crystal; space group; system; functional; remark; volume [Å³ per atom]; lab value
In6P5As; P3m1; -; MACE-MPA-0 (machine-learned potential); -; 27.2; -
In6Se7; P2_1/m; -; PET-OMAD-S (machine-learned potential); -; 25.3; In6Se7 (P21): volume = 25.55 Å³/atom (diffraction)
HgZnSe2; P3m1; under an applied pressure of 4.5 GPa; Stillinger-Weber (force field); -; 23.6; -
TaNbN2; P-3m1; -; PBE; -; 10.7; -
Mn4Se3Te; Pmm2; -1.2% uniaxial strain along [100]; PBE; -; 20.0; -
Na2Cu4S3; C2/m; +1.2% biaxial strain in the (010) plane; SevenNet-0 (machine-learned potential); -; 16.9; unstrained Na2Cu4S3 (C2/m): volume = 16.50 Å³/atom (diffraction)
Hg8S5Se3; P3m1; -; PBEsol; -; 26.8; -
MnZnSe2; Cm; -; PBEsol; -; 22.9; -
YScAlN3; P3m1; +2.4% uniaxial strain along [1-100]; PBE; -; 11.8; -
AuSbPCl; P3m1; -; PBE+D3(BJ); -; 23.9; -
GaAlPBi; Pmm2; -; PET-OMat-S (machine-learned potential); -; 26.6; -
GaAlO3; R3c; -; PBEsol; -; 9.1; -
BP; P-6m2; -; GFN1-xTB (tight binding); -; 11.0; BP (F-43m): volume = 11.77 Å³/atom (diffraction)
MnNi; Amm2; ε_[010] = +1%, uniaxial; PET-OMat-S (machine-learned potential); -; 10.8; unstrained MnNi (P4/mmm): volume = 11.89 Å³/atom (diffraction)
PtMn2; Immm; -; PBE; not the ground state; 14.9; -
V2Sn3S8Se2; P3m1; -; PBE+D3(BJ); -; 20.7; -